First-principles data

formula; space group; expt.; method; remark; volume [Å³/atom]
GaIn2As3; No. 44; -; PBE; -; 27.9
Cd3Mg3Te5Se; No. 8; -; PET-OMat-S (machine-learned potential); -; 34.2
Si5Ge3; No. 215; -; WC; -; 21.4
Au2AgRb3C6N6; No. 2; -; revPBE; -; 29.3
SrCaScVO6; I-4; -; PW91; -; 12.1
thortveitite-type In2Si2O7; -; volume 11.89 Å³/atom (300 K, diffraction); vdW-DF2; -; 13.0
Cd3Mg4O7; No. 12; -; PBE; -; 11.5
CoNiPd2; Pmm2; -; r²SCAN; doubtful: it relaxed to a cell whose proportions differ from the given one's by over 8%; 13.0
orthorhombic perovskite RuCaO3; -; volume 11.29 Å³/atom (diffraction); SevenNet-0 (machine-learned potential); -; 11.8
α-SnO; P4/nmm; volume 17.46 Å³/atom (diffraction); r²SCAN+D3(BJ); -; 17.0
Ta3Nb2C5; Cm; -; PBEsol; -; 11.3
In2AlGaAs3Sb; Pmm2; -; PBEsol; -; 26.8